| formula | symmetry | case | functional | volume [Å³/atom] | expt. |
|---|---|---|---|---|---|
| tetragonal Ge₃MgNi₄Y₂ | P4̄m2, no. 115 | - | DFT-PBEsol | 15.9 | - |
| tetragonal CdMg₃S₄ | I4̄2m, no. 121 | - | DFT-PBEsol | 23.0 | - |
| MnFe2Si | Fm-3m | +2% biaxial strain in the (001) plane | DFT-PBEsol | 10.6 | unstrained MnFe2Si (Fm-3m): volume = 10.92 Å³/atom (diffraction) |
| tetragonal CdMgRh₈Si₂Zn₄ | I4/mmm, no. 139 | - | SevenNet-l3i5 (machine-learned potential) | 14.1 | - |
| trigonal Cd₃S₆Te₂Zn₅ | P3m1, no. 156 | - | Stillinger-Weber (force field) | 23.8 | - |
| tetragonal Cd₄Sb₂Te | I4/mmm, no. 139 | - | PBEsol+D3(BJ) | 30.1 | - |
| trigonal Mo₃NbSe₆Te₂ | P3m1, no. 156 | biaxial ε_∥ = +0.8%, (0001) plane | r2SCAN+D3(BJ) | 22.3 | - |
| monoclinic Ag₂Br₄Ca | C2/m, no. 12 | - | PET-OMAD-S (machine-learned potential) | 28.8 | - |